First-principles data

## RhPdSc2 (P4/mmm, no. 123)
r²SCAN+rVV10 results
formation enthalpy: -1.00 eV per atom

## GaMgPt2 (P4/mmm, no. 123)
r2SCAN meta-GGA results
volume: 15.1 Å3/atom

## WPO4 (Amm2, no. 38)
r2SCAN meta-GGA results
formation enthalpy: -1.90 eV per atom

## ordered Li3Sb0.5As0.5 (P4/mmm, no. 123), superlattice with 1/1 periodicity
PET-MAD-S 1.6+D3(BJ) (machine-learned potential) results
formation enthalpy: -0.79 eV per atom

## ordered Mg0.5Zn0.5Se (R-3m, no. 166), (0001) plane strained biaxially by +1%
PET-MAD-S 1.6 (machine-learned potential) results
volume: 20.0 Å3/atom

## AlCdSbSe (R3m, no. 160), under biaxial strain of -3.6% in the (0001) plane, other dimensions fixed
r2SCAN meta-GGA results
elastic strain energy: 32.48 meV per atom
avg. in-plane stress (+ = tension): -5.244 GPa

## Hf2GeN (P6_3/mmc, no. 194), (0001) plane strained biaxially by -1.2%
r2SCAN meta-GGA results
cell parameter a: 3.205 Å
lattice constant c: 13.49 Å
ρ: 12.27 g/cm^3
mean nearest-neighbour distance: 2.383 Å
shortest Hf–neighbor distance in the first coordination shell: 2.243 Å
maximum first-shell Hf–neighbour separation r_max: 2.243 Å

## LiLa2FeO6 (R-3)
HSE06 hybrid DFT results
remark: not the ground state
volume: 11.2 Å3/atom

## ordered Ba0.25Ca0.75O (Pm-3m, no. 221)
GGA-PBEsol results
mean clamped-ion dielectric constant: 4.016
n∞ (orientational average): 2.004
refractive index difference ne − no: 0.000

## Cs2Cd2SPo2 (C2/m), +1% uniaxial strain along [001]
HSE06 hybrid DFT results
calculated band gap: 1.73 eV

## Na3Li3TePo2 (Imm2), +2.25% uniaxial strain along [001]
GGA-PBEsol results
elastic strain energy: 1.259 meV per atom
σ (uniaxial, tension positive): 0.625 GPa

## Sn3Ni2Cu4Sb3 (R32, no. 155)
GGA-PBEsol results
mean density of states in a window of roughly ±0.4 eV centred on EF: 0.401 states/eV per atom
Voigt–Reuss–Hill shear modulus: 40.74 GPa
Young's modulus (Voigt–Reuss–Hill average): 108.2 GPa
ω_max(Γ) of the simulation cell: 249.4 cm^-1
formation energy referenced to the P-6m2 phases of Ni2SnSb and Cu2SnSb: 2.468 meV per atom
Poisson's ratio from the Hill-averaged bulk and shear moduli: 0.328

## HgPd3 (I4/mmm, no. 139), with the lattice vectors of Pd3In
r2SCAN meta-GGA results
lowest optical-branch frequency at the BZ center (negative for an imaginary mode): 119.9 cm^-1

## ordered Al0.5In0.5O (I4mm, no. 107), uniaxially strained by -1% along [110]
r2SCAN meta-GGA results
elastic strain energy: 1.332 meV per atom
σ (uniaxial, tension positive): -2.859 GPa

## PtCoRuTa (P2/m, no. 10)
GGA-PBEsol results
volume: 13.7 Å3/atom

## NaAgF6 (R-3), +2% uniaxial strain along [1-100]
GGA-PBEsol results
low-frequency dielectric constant: 4.5

## KSeO2F (P21/m), +1.6% uniaxial strain along [100]
OFR2 results
elastic strain energy: 0.497 meV per atom
σ (uniaxial, tension positive): 0.641 GPa

## In4Al2NSb5 (Pm)
rev-vdW-DF2 results
volume: 30.3 Å3/atom

## ordered W0.75Mo0.25N (P-6m2, no. 187)
PBEsol+DMFT results
maximum long-time d-shell magnetic moment in the paramagnetic phase: 0.131 μB
largest instantaneous d-shell magnetic moment: 1.712 μB
quasiparticle mass enhancement 1/Z: 1.041

## Hf4InAl (P-6m2)
LAK results
volume: 21.5 Å3/atom

## NbYGe (P4/nmm, no. 129)
GGA-PBEsol results
remark: without LO-TO splitting
ω_max(Γ): 248 cm^-1

## NbB2 (R-3m)
r²SCAN-L results
volume: 10.6 Å3/atom

## MoTi5Si2 (P-4m2, no. 115)
r²SCAN+SOC results
volume: 15.2 Å3/atom

## CuIn (P6_3/mmc, no. 194), at 20 GPa
HSE06 hybrid DFT results
calculated band gap: 0.00 eV

## CuWTi2 (Fm-3m, no. 225)
GGA-PBEsol results
mean density of states in a window of roughly ±0.2 eV centred on EF: 0.770 states/eV per atom
average vF: 3.592 10⁵ m/s
Voigt–Reuss–Hill shear modulus: 69.54 GPa
Young's modulus (Voigt–Reuss–Hill average): 184.4 GPa
single-crystal elastic constant C11: 244.0 GPa
single-crystal elastic constant C12: 142.8 GPa

## SnGa3Ca4Ba4 (P1, no. 1)
PET-OMAD-S (machine-learned potential) results
volume: 35.0 Å3/atom

## ordered Si0.5Sn0.5 (Iba2, no. 45)
r2SCAN meta-GGA results
mean density of states in a window of roughly ±0.2 eV centred on EF: 0.155 states/eV per atom

## CuCNSe (P63mc)
MACE-MPA-0 (machine-learned potential) results
formation enthalpy: 0.17 eV per atom

## Pb2FrF5 (I4/mmm, no. 139)
MS0 results
effective mass of electrons: 0.41 m0

## AgTi (P-6m2, no. 187), superlattice with 1/1 periodicity
DFT-LDA results
volume: 15.8 Å3/atom
experiment: AgTi (P4/mmm): volume = 17.17 Å³/atom (diffraction)

## VRuRhPt (Pmmm)
GGA-PBEsol results
bulk modulus B: 300 GPa

## SnPb2SSe2 (P-3m1, no. 164), (10-10) plane strained biaxially by -1%
r2SCAN meta-GGA results
elastic strain energy: 1.577 meV per atom
avg. in-plane stress (+ = tension): -0.916 GPa